{"formula": "ordered Ta0.4Nb0.6N", "sg": "P-6m2", "xc": "r2SCAN", "average volume per atom [Å³/atom]": 11}
{"formula": "Mg2Hg2SeTe3", "sg": "Cm", "xc": "PBE", "average volume per atom [Å³/atom]": 34}
{"formula": "AlN", "sg": "Fm-3m", "measured": "AlN (P63mc): volume 10.43 Å³/atom (diffraction)", "xc": "PBE+D2", "average volume per atom [Å³/atom]": 8}
{"formula": "ScCdInO4", "sg": "R3m", "case": "under 10 GPa pressure", "xc": "LDA", "average volume per atom [Å³/atom]": 12}
{"formula": "ordered PbS0.2Te0.8", "sg": "I4/mmm", "case": "under 4 GPa pressure", "xc": "GFN1-xTB (tight binding)", "average volume per atom [Å³/atom]": 28}
{"formula": "Sr2Pd5Cd5", "sg": "P-6m2", "case": "-1.2% biaxial strain parallel to (0001)", "xc": "PBEsol", "average volume per atom [Å³/atom]": 20}
{"formula": "red ZnP2", "measured": "volume 19.99 Å³/atom (diffraction)", "xc": "PET-OMat-S (machine-learned potential)", "average volume per atom [Å³/atom]": 20}
{"formula": "SiO2", "sg": "P6_222", "case": "under 9 GPa pressure", "measured": "SiO2 (P6222) at ambient pressure: volume 13.23 Å³/atom (diffraction)", "xc": "non-SCC DFTB (tight binding)", "average volume per atom [Å³/atom]": 12}
{"formula": "AgAl", "sg": "Cmmm", "case": "under 10 GPa pressure", "measured": "AgAl (R-3m) at ambient pressure: volume 17.18 Å³/atom (diffraction)", "xc": "PET-OMAD-S (machine-learned potential)", "average volume per atom [Å³/atom]": 15}
{"formula": "Na2Si2O5", "sg": "P4/mmm", "case": "-1% biaxial strain parallel to (100)", "measured": "unstrained Na2Si2O5 (P21/c): volume 12.80 Å³/atom (diffraction)", "xc": "PBE", "average volume per atom [Å³/atom]": 10}
{"formula": "Al6PAs5", "sg": "Pm", "case": "-1.5% biaxial strain parallel to (001)", "xc": "GFN1-xTB (tight binding)", "average volume per atom [Å³/atom]": 21}
{"formula": "ordered MoS0.5Se1.5", "sg": "P3m1", "case": "under uniaxial strain of +2.4% in the [0001] direction", "xc": "LDA", "average volume per atom [Å³/atom]": 19}